PET-OMat-S (machine-learned potential) predicts that InNiPdSb (Pmn2<sub>1</sub>, no. 31) has an incompressibility of 90 GPa.
r2SCAN predicts that a (11-20)-oriented In<sub>2</sub>PAs surface (R3m, no. 160) (d<sub>slab</sub> = 10.6 Å) has a CBM depth below vacuum of 4.03 eV.
PET-OMat-S (machine-learned potential) gives Ge<sub>2</sub>BiSb<sub>3</sub>Te<sub>5</sub>Se<sub>3</sub> (Cm, no. 8) a highest zone-center phonon frequency of the computed cell of 205.7 cm-1.
r2SCAN predicts that a neutral Ni vacancy (site 2 of 3) in CoNi3Si4 (Pm) (32-atom cell, from the pure elements) (remark: doubtful: it includes the strain energy of another functional's geometry) has an E<sub>form</sub> of 2.08 eV.
PBEsol gives the (10-10) surface of Zr3CN2 (P-3m1) (11.3 Å film) a mean density of states in a window of roughly ±0.2 eV centred on E<sub>F</sub> of 0.328 states/eV per atom.
EAM (force field) predicts that a (0 1 0)-oriented WTi surface (Cmmm, no. 65) (d<sub>slab</sub> = 9.1 Å) has a surface energy σ of 1.93 J m-2.
EAM (force field) predicts that the (001) surface of W2Mo (I4/mmm) (14.2 Å film) has a surface energy σ of 3.21 J m-2.
PBEsol gives a Cd dopant on a Ga site (CdGa) in Ga<sub>2</sub>Sc<sub>2</sub>Mg (P4/mbm, no. 127) (with 25% cadmium) (remark: doubtful) a cell parameter along the c axis of 3.661 Å and a volume change per atom of 3.216 %.
PBE gives a (11-20)-oriented PbSnGe<sub>2</sub> surface (P3m1, no. 156) (d<sub>slab</sub> = 4.5 Å) a surface energy σ of 0.44 J m-2.
PBE0@PBE predicts that a neutral Zn-on-Cd antisite in ZnCdC2O6 (R-3) (40-atom cell) has a calculated max. energy gap near E<sub>F</sub> of 5.729 eV and a calculated energy gap between occupied and unoccupied states of 5.729 eV.
r2SCAN predicts that a 2D sheet of Sb<sub>4</sub>S<sub>3</sub>Te<sub>3</sub> (Cm, no. 8) (N = 2 layers) (remark: doubtful) has an ionization potential of 5.73 eV.
PBEsol gives WTaTe<sub>4</sub> (Pmn2<sub>1</sub>, no. 31) a ρ of 9.668 g cm⁻³, a mean distance to the closest neighbouring atom of 2.750 Å, an a-axis lattice constant of 3.494 Å, a cell length b of 6.438 Å, a cell parameter along the c axis of 13.37 Å and a mean separation ⟨d⟩ between tantalum and its 8 closest neighbors of 2.821 Å.
r2SCAN+D3(BJ) predicts that a (1 0 0)-oriented SnMg<sub>2</sub>SiN<sub>4</sub> surface (I-4, no. 82) (d<sub>slab</sub> = 11.8 Å) has a CBM depth below vacuum of 5.15 eV.
r2SCAN+D3(BJ)-ATM predicts that I substituting for Te in Hf2SSe2Te (P3m1) (1 in 4) (remark: doubtful) has a mean density of states in a window of roughly ±0.4 eV centred on E<sub>F</sub> of 0.194 states/eV per atom.
r2SCAN gives the (001) surface of CoPd (C2/m) (8.7 Å film) (remark: doubtful: it includes the strain energy of another functional's geometry) a surface energy σ of 1.72 J m-2.
r2SCAN+rVV10 predicts that fluorite-type cobalt disilicide (Fm-3m, no. 225) has a mean density of states in a window of roughly ±0.2 eV centred on E<sub>F</sub> of 0.324 states/eV per atom and a Fermi-surface average of v<sub>F</sub> of 7.867 10⁵ m/s.
HSE06 gives a neutral O vacancy (next to 2 Ti) in Ca2Ti2MnO8 (C2/m) (26-atom cell) a calculated energy gap between occupied and unoccupied states of 1.382 eV, a total spin moment per cell of 4 Bohr magnetons and a largest atomic spin magnetic moment of 2.531 Bohr magnetons.
LDA gives V<sub>4</sub>ON<sub>3</sub> (Pm-3m, no. 221) a speed of sound (shear waves, polycrystal) of 4.492 km/s, a Debye temperature derived from elastic moduli of 739.5 K and a highest zone-center phonon frequency of the computed cell of 531.4 cm-1.
r2SCAN+rVV10 predicts that a neutral Sn antisite on the Co site (SnCo) in Heusler SnCo<sub>2</sub>Ti (Fm-3m, no. 225) (supercell of 32 atoms) has a mean density of states in a window of roughly ±0.4 eV centred on E<sub>F</sub> of 0.204 states/eV per atom, a spin polarization P close to the Fermi level of 74.36 %, a total spin moment per cell of 17 Bohr magnetons and a largest atomic spin magnetic moment of 1.280 Bohr magnetons.
PBEsol+D3 gives a Sn dopant on a Sb site (SnSb) in In<sub>3</sub>As<sub>2</sub>Sb (P3m1, no. 156) (1 of 4 replaced) (remark: doubtful: the moment doesn't fit the electron count, so bands are partly filled on this k-mesh) a total spin moment per cell of 0.626 Bohr magnetons and a largest atomic spin magnetic moment of 0.076 Bohr magnetons.
r2SCAN+D3(BJ) predicts that a 2D sheet of MoSSe (P3m1, no. 156) (N = 2 layers) has an energy of cleavage of 0.47 J m-2.
PBEsol predicts that SnSiO<sub>4</sub> (C222<sub>1</sub>, no. 20) has a frequency of the lowest Γ-point optical mode (negative values denote imaginary frequencies) of 59.44 cm-1.
r2SCAN predicts that Ge substituting for As in Nb2CAs MAX phase (P63/mmc) (1 in 8) has an a-axis lattice constant of 3.337 Å, a cell parameter along the c axis of 11.91 Å, a mean dopant–neighbour distance over the 6 closest atoms of 2.676 Å and a volume change per atom of -0.098 %.
PET-MAD-S 1.6 (machine-learned potential) gives Ge<sub>3</sub>Si<sub>2</sub>C (Imm2, no. 44) a shear modulus (VRH average) of 61.67 GPa, a Young's modulus (Voigt–Reuss–Hill average) of 154.1 GPa, an isotropic Poisson ratio (VRH) of 0.249, an empirically estimated Vickers hardness of 9.312 GPa, a polycrystalline P-wave velocity of 6.419 km/s and a speed of sound (shear waves, polycrystal) of 3.709 km/s.
PBEsol predicts that cristobalite-type boron arsenate has a mean atomic volume of 11.6 Å3/atom. As measured, it has a volume of 11.26 Å³/atom (diffraction).
PET-OMat-S (machine-learned potential) gives Mn (elemental manganese) (Fm-3m, no. 225) a mean atomic volume of 11.2 Å3/atom. Experimentally, Mn (I-43m) has a volume of 12.20 Å³/atom (diffraction).
PBEsol predicts that Ni<sub>9</sub>Fe<sub>2</sub>Mn (P-3m1, no. 164) has a mean density of states in a window of roughly ±0.4 eV centred on E<sub>F</sub> of 0.793 states/eV per atom, a spin polarization P close to the Fermi level of -36.66 % and a largest atomic spin magnetic moment of 3.084 Bohr magnetons.
PBE predicts that the (0 0 1) surface plane of MnTe<sub>2</sub> (manganese ditelluride) (Pa-3, no. 205) (d<sub>slab</sub> = 13.4 Å) has a surface energy σ of 0.32 J m-2.
HSE06@PBE gives a 2D sheet of SnPbO<sub>2</sub> (P4/nmm, no. 129) (1L nanosheet) a calculated band gap of 3.42 eV.
PET-OMat-S+D3(BJ) (machine-learned potential) predicts that the (010) surface of Hg3Zn2SeTe4 (Cm) (4.5 Å film) has a surface energy σ of 0.28 J m-2.
WC predicts that the (0 0 1) surface plane of Fe (elemental iron) (Fm-3m, no. 225) (d<sub>slab</sub> = 5.5 Å) has a magnetization M of 2.51 μB per atom.
LDA predicts that a (1 1 0)-oriented ZrHfN<sub>2</sub> surface (P4/mmm, no. 123) (d<sub>slab</sub> = 9.0 Å) has a mean density of states in a window of roughly ±0.2 eV centred on E<sub>F</sub> of 0.408 states/eV per atom.